Calculated properties

Calculations on Na6GaH8 (space group Fm-3m) with GGA-PBEsol yield a calculated band gap Eg of 0.00 eV.

Calculations on Lu3AsSeS (space group Imm2) (wavelength: 633, thickness: 10) with r²SCAN yield a lowest plasma energy Ep over electric-field directions of 4.58 eV, an ωp,mid/ωp,max (principal values) of 0.94, an optical transmission window width above the lowest-energy plasmon of 0.00 eV, a reflectance R at λ = 633 nm of 40 %, a plasmonic quality factor −ε1/ε2 at 633 nm of 0.67 and a CIE L* of 47.

Calculations on In3Te (space group R-3m) (spin-orbit: if heavy) with Ziman's formula (on r²SCAN's electron-phonon coupling, with PBEsol's spin-orbit correction) yield a temperature coefficient of the phonon-limited resistivity at 300 K (r2SCAN, with any spin-orbit correction) of 0.339 % per K.

Calculations on BiMgCdAlTe2 (space group P3m1) with G0W0 with spin-orbit coupling yield a calculated band gap Eg of 0.74 eV.

Calculations on Cd3ZnSe4 (space group P-43m) (temperature: 300) with Boltzmann equation in r²SCAN yield a mean κ_lat at T = 300 K obtained by solving the phonon Boltzmann equation with r2SCAN force constants of 5.58 W/(m K), a smallest eigenvalue of the κL tensor at 300 K (r2SCAN-BTE) of 5.58 W/(m K), a max/min LTC anisotropy at 300 K (DFT-r2SCAN + BTE) of 1.00, a mean phonon Γ/ω (r2SCAN, 300 K) of 2.4 % and a Wigner coherence term as a fraction of the total lattice thermal conductivity at 300 K (r2SCAN, Boltzmann transport) of 2.91 %.

With r²SCAN+rVV10, from the Fermi surface, we obtain for In4As3Te (space group I-42m) a mean free-carrier plasma frequency ωpl of 3.53 eV.

With r²SCAN+rVV10, we obtain for Nb2MoO8 (space group P21/c) a net magnetization of 0.00 μ_B/atom.

With an optimally tuned hybrid (PBE-based), we obtain for Li2AlBTe4 (space group I-4) a tuned SR EXX fraction of 37.0 % and a spread of the WF selected for tuning of 3.09 Å².

Experiment gives ScAl3 (Pm-3m) a bulk modulus of 91.5 GPa (L12 ordered cubic, 298 K). With r²SCAN, we obtain for L12 ScAl3 a compression modulus of 94 GPa.

With r²SCAN+rVV10, we obtain for Ag2CdSiTe2Se2 (space group C2) a G of 14 GPa and a tensile modulus of 37 GPa.

With HSE, we obtain for SnF4 (space group I4/mmm) a calculated Eg (direct) of 5.62 eV and a calculated energy gap including spin-orbit interaction of 5.42 eV.

Calculations on LuCu2InTe4 (space group I-4) with r²SCAN yield a compression modulus of 48 GPa.

Calculations on Ba6SnNb4O18 (space group R-3m) with HSE yield a calculated Eg (direct) of 4.77 eV.

Calculations on Ba3Sc2IrO9 (space group P-3m1) with HSE06, on the structure from r²SCAN, of the electrons alone, at long wavelengths yield a refractive index n of 2.253 and an optical anisotropy Δn of 0.050.

Calculations on Li5ErO4 (102) (space group P2/c) with r²SCAN yield an E_surf of 0.76 J/m².

With Boltzmann equation in r²SCAN+rVV10, we obtain for (Se4S2)(Se6)2 (space group P-1) (remark: relaxed again to a c axis 7% shorter than its try's) a Wigner coherence term as a fraction of the total lattice thermal conductivity at 300 K (r2SCAN, Boltzmann transport) of 15.20 %, a max/min LTC anisotropy at 300 K (DFT-r2SCAN + BTE) of 2.55, a smallest eigenvalue of the κL tensor at 300 K (r2SCAN-BTE) of 0.41 W/(m K), an average phonon broadening relative to mode frequency at 300 K from the BTE with the r2SCAN functional of 2.51 % and a mean κ_lat at T = 300 K obtained by solving the phonon Boltzmann equation with r2SCAN force constants of 0.82 W/(m K).